DFT results

D019 WCo3 [P63/mmc], -3% biaxial strain in the (10-10) plane by r²SCAN -> total magnetic moment per atom 0.3 Bohr magnetons per atom
rhombohedral RbAuH2 [No. 166] by PBEsol+D3 (remark: doubtful: it relaxed to a cell whose proportions differ from the given one's by over 8%) -> formation enthalpy -0.1 eV/atom
tetragonal SrMgZnGa2 [No. 119], biaxially strained by +0.75% in the (110) plane by r²SCAN (remark: without LO-TO splitting) -> maximum zone-center phonon frequency (no LO-TO splitting) 244 cm-1
Ag2HgGeTe4 [I-42m] by PBEsol -> Voigt–Reuss–Hill shear modulus 13.77 GPa, polycrystalline Young's modulus (Hill) 37.65 GPa, elastic stiffness constant C11 59.17 GPa, elastic stiffness constant C12 40.78 GPa, elastic stiffness constant C13 42.10 GPa, elastic stiffness constant C33 56.24 GPa
MgRuPdIn [F-43m] by r²SCAN -> a-axis length 6.345 angstrom, mass per unit volume 9.011 g/cm3, average distance from each atom to its closest neighbor 2.748 angstrom, shortest center-to-vertex distance in the In coordination polyhedron 2.748 angstrom, distance from In to its farthest first-shell neighbor 2.748 angstrom
monoclinic ZrTiW4Mo6 [No. 12] by PBEsol -> lowest optical phonon frequency at Γ (imaginary shown as negative) 117.7 cm-1
HfZrZnGa [F222] by HSE06 -> calculated band gap Eg 0.0 eV
orthorhombic In2SnTeO8 [No. 65], under 4 GPa by HSE06 -> atomic volume 12 A^3/atom
trigonal In2Ga2As3Sb [No. 156] by r²SCAN -> atomic volume 27 A^3/atom
Zn2CdHgS3Se [Amm2] by HSE06 -> calculated band gap Eg 1.6 eV
tetragonal Fr4Na4Te3Se [No. 107], uniaxial strain ε = +1% along [110] by HISS -> lowest optical phonon frequency at Γ (imaginary shown as negative) 27.60 cm-1
tetragonal Mg2Zn3O5 [No. 139], biaxially strained by +3% in the (001) plane by PBEsol -> lowest optical phonon frequency at Γ (imaginary shown as negative) 92.71 cm-1
hexagonal BaCu2Al [No. 194] by PET-OMat-S (machine-learned potential) (remark: without LO-TO splitting) -> maximum zone-center phonon frequency (no LO-TO splitting) 296 cm-1
tetragonal YAsTe [No. 129], under 3 GPa by HSE06 -> density of states N(E) averaged over approximately EF ± 0.2 eV 0.258 states/eV per atom
cubic Sr2LuFeO6 [No. 225] by PBEsol (remark: not the ground state) -> lowest optical phonon frequency at Γ (imaginary shown as negative) -120.6 cm-1
cubic ScAg4Al [No. 216] by SevenNet-0 (machine-learned potential) -> atomic volume 19 A^3/atom
hexagonal K2AgCuTe2 [No. 187] by HSE06 -> calculated direct band gap 1.360 eV
orthorhombic Y2RuSi [No. 38] by HISS -> density of states N(E) averaged over approximately EF ± 0.2 eV 0.267 states/eV per atom, ⟨vF⟩ 3.679 10⁵ m/s
InGaP2 [P3m1], at 1 GPa by HSE06 -> calculated band gap Eg 1.5 eV [measured: Ga0.5In0.5P (alloy, F-43m) at ambient pressure: band gap 1.9 eV (298 K, direct, random alloy (disordered Ga/In))]
monoclinic La2Pb2S3OCl2 [No. 6] by SevenNet-0+D3(BJ) (machine-learned potential) -> formation enthalpy -1.8 eV/atom
WV3C4 [P-6m2] by PBEsol -> lowest optical phonon frequency at Γ (imaginary shown as negative) 181.3 cm-1, 300 K lattice-scattering resistivity in the basal plane 44.08 μΩ-cm, phonon contribution to the c-axis resistivity at 300 K 56.40 μΩ-cm, λep 0.994, 300 K electron mean free path 1.704 nm
tetragonal Ga2S2Te [No. 109] by HSE06 -> formation enthalpy -0.7 eV/atom
rhombohedral Pb5Sn2S5Se2 [No. 160] by PBEsol -> atomic volume 26 A^3/atom
trigonal Ti6O [No. 162] by HSE06 -> atomic volume 15 A^3/atom [measured: volume 15.43 Å³/atom (diffraction)]